- Ta3W3Ru2 (No. 71): r2SCAN+rVV10 (remark: doubtful: it includes the strain energy of another functional's geometry) formation energy from the elements 0.0 eV/atom
- MnIr3Al2 (P-3m1): GGA-PBEsol formation energy from the elements -0.7 eV/atom
- CoNi5 (No. 38): EAM (force field) G_VRH 72.57 GPa, Hill Young's modulus E_H 189.6 GPa, ν (Hill average) 0.306, longitudinal acoustic velocity (polycrystalline average) 5.412 km/s, isotropic aggregate V_S 2.861 km/s, elastic-constant Debye temperature T_D 428.1 K
- CaMn2C2 (No. 70), NM calculation: v2-sregTM density of states within about 0.2 eV of the Fermi energy 1.034 states/eV per atom
- BeHgGeSe4 (No. 82): r²SCAN formation energy from the elements -0.5 eV/atom
- ordered Cs1.5K1.5Sb (No. 166): MACE-MPA-0 (machine-learned potential) bulk modulus 7 GPa
- IrTl2AsO8 (No. 65): r²SCAN density of states within about 0.4 eV of the Fermi energy 0.137 states/eV per atom, spin polarization near the Fermi level 26.77 %, largest local magnetic moment (spin contribution) 0.988 μ_B
- Co5GaAl4 (P4/mmm): HSE wavenumber of the lowest-lying optical phonon at the Brillouin zone centre (negative if imaginary) 105.2 cm⁻¹
- Sr2PbSb2 (No. 36): GGA-PBEsol elastic-constant Debye temperature T_D 153.4 K
- 21R-SiC (R3m), at 2 GPa: r²SCAN effective mass of electrons 0.49 m_e [experiment: SiC (alpha, wurtzite, P63mc) at ambient pressure: electron mass 0.6 m_e (300 K)]
- Ta2IrNi8 (C2/m), +1.5% biaxial strain in the (001) plane: PET-OMat-S (machine-learned potential) cell volume per atom 13 A^3/atom
- Hf2ZrSe3Te3 (P3m1): r2SCAN+D3(BJ) density of states within about 0.2 eV of the Fermi energy 0.160 states/eV per atom
- AgCuHgSnSe4 (No. 40): SevenNet-0 (machine-learned potential) formation energy from the elements -0.2 eV/atom
- V2MoSe6 (P-1), P-1 order: PET-MAD-S 1.6 (machine-learned potential) (remark: doubtful: it includes the strain energy of another functional's geometry) energy relative to the ordered C2/m structure 21.46 meV per atom
- Cu4Al2InBS8 (No. 5), biaxially strained by -0.5% in the (001) plane: HSE theoretical VBM–CBM gap 2.7 eV
- InGaAs2 (Cmmm): GGA-PBEsol cell volume per atom 20 A^3/atom
- fcc Xe: rSCAN hole effective mass (harmonic mean over directions) 1.514 m_e
- NiCdF6 (No. 148), +1% [0001] uniaxial strain: GGA-PBEsol cell volume per atom 12 A^3/atom
- fergusonite YNbO4, biaxially strained by -0.75% in the (010) plane: r²SCAN cell volume per atom 12 A^3/atom [experiment: unstrained YNbO4 (C2/c): volume 12.36 Å³/atom (diffraction)]
- AuAgPd2In2 (No. 156), biaxially strained by +3% in the (0001) plane: PET-OMat-S (machine-learned potential) E(ε) − E(0) 17.99 meV per atom, mean in-plane stress σ_∥ (positive = tensile) 5.109 GPa
- C6H4S4 (P-1): PBEsol+D3(BJ) hole effective mass (harmonic mean over directions) 2.553 m_e
- Hf3Mo2C2N3 (No. 160): MACE-MPA-0 (machine-learned potential) wavenumber of the lowest-lying optical phonon at the Brillouin zone centre (negative if imaginary) 64.89 cm⁻¹
- ZnAl4Sb4Te (No. 160): PET-OMAD-S (machine-learned potential) G_VRH 27.94 GPa, Hill Young's modulus E_H 69.93 GPa, elastic constant C11 89.05 GPa, elastic constant C12 28.23 GPa, elastic constant C13 22.62 GPa, elastic constant C33 96.92 GPa
- Fe3Ni5 (R-3m), at 2.5 GPa: r²SCAN cell volume per atom 11 A^3/atom
- Na2OsCl6 (No. 148), biaxially strained by -1% in the (0001) plane: r2SCAN+rVV10 (remark: doubtful) unit cell dimension a 6.606 Å, c 16.55 Å
- NaCdPbSb (No. 216): RPA@r2SCAN formation energy from the elements -0.1 eV/atom
- Na3Ba3P2Bi (No. 189), at p = 3 GPa: TPSSh cell volume per atom 29 A^3/atom
- ordered Sr0.5Ca0.5PdSn2Si (No. 5), lattice parameters set to SrCaPd2Ga4Si2 values: optB88-vdW density of states within about 0.2 eV of the Fermi energy 0.409 states/eV per atom
- In5AlAs4Sb2 (No. 156): LDA (remark: doubtful: it includes the strain energy of another functional's geometry) formation energy from the elements -0.2 eV/atom
- Sr4ZnO5 (I4/m): HSE theoretical direct band gap 4.084 eV
- BaHgAsF (No. 129): GGA-PBEsol cell volume per atom 23 A^3/atom
- Mo4Rh8Co3Ni (Cm): GGA-PBEsol density of states within about 0.4 eV of the Fermi energy 0.839 states/eV per atom, spin polarization near the Fermi level -2.66 %, largest local magnetic moment (spin contribution) 0.741 μ_B